Compound; Symmetry; System; measured; Method; Remark; Volume per atom [Å³ per atom]
AlCu2InO4; P-3m1; -; -; r²SCAN+D3(BJ); -; 11.6
LiCaAlAs2; Pmmm; -; -; PBE; -; 26.9
rock-salt HfN; Fm-3m; -; volume 11.53 Å³/atom (diffraction); RPBE; -; 11.9
WCr7; P2/m; -; -; PW91; -; 12.3
Ni3Sn2Sb2; C2/m; -; -; optB88-vdW; -; 19.2
hexagonal close-packed Al; -; -; Al (Fm-3m): volume 16.60 Å³/atom (diffraction); MACE-MPA-0 (machine-learned potential); -; 16.5
HfSe2; P21/c; biaxially strained by -2% in the (100) plane; -; PBE; -; 23.1
BaSr2Nb3O9; P4/mmm; biaxially strained by +2.4% in the (110) plane; -; PBE; -; 14.1
Mg3CdN2I2; Cmm2; uniaxial strain ∥ [010]: +0.8%; -; PBEsol; -; 22.1
TaWN2; P3m1; -; -; PBE; -; 10.5
HfNbTiO6; Imm2; -; -; MACE-MPA-0 (machine-learned potential); -; 10.4
ErZnPb; F-43m; biaxially strained by +1.5% in the (001) plane; -; SevenNet-l3i5 (machine-learned potential); not the ground state; 24.9
Rb6ScAlO6; Cm; -; -; LDA; -; 18.9
ZrSnGe3SiN8; Pm; -; -; PBE; -; 13.8
CoNiSi2; Pmc21; biaxially strained by -1.5% in the (010) plane; -; GFN1-xTB (tight binding); -; 12.8
HfTiN; Cmmm; biaxially strained by -3% in the (100) plane; -; optB88-vdW; -; 13.4
KHgSb; P63/mmc; -; -; PBE; -; 36.4
SrAsNO2; P4/mmm; -; -; PBEsol; -; 11.4
L10 NiCu; P4/mmm; -; -; LDA; -; 10.4
CdZn4Se5; I-4m2; biaxially strained by +2.4% in the (001) plane; -; Stillinger-Weber (force field); -; 24.3
W4S3Se5; P3m1; biaxially strained by -1.5% in the (0001) plane; -; PBE+D3(BJ); -; 18.4
Co2Pt3PdSi3; Amm2; uniaxial strain ∥ [100]: +0.75%; -; PBEsol; -; 13.4
lithium niobite (LiNbO2); -; at p = 3 GPa; LiNbO2 (P63/mmc) at ambient pressure: volume 9.66 Å³/atom (diffraction); PET-OMat-S (machine-learned potential); -; 9.7
Ca2MoFeSi2; P-4m2; at 1.5 GPa; -; PBEsol; -; 19.1
SnMgO2; P4mm; -; -; r²SCAN+D3(BJ); -; 17.3
1T-SnS2; -; biaxially strained by +2% in the (0001) plane; -; PET-OMAD-S+D3(BJ) (machine-learned potential); -; 21.3
MgCd7S6Se2; P3m1; -; -; PBEsol; -; 25.4
Pb4HgSeTe4; R3m; -; -; revTPSS; -; 31.8
Sn5S2Se3; C2/m; -; -; PBEsol; -; 25.3
Cs2AuInI6; P4/mmm; -; -; PBE; -; 43.2
Pb3Hg2Te5; C2/m; -; -; PBEsol; -; 30.8
Ba2SrZr2SnO9; P3m1; -; -; PBE; -; 14.8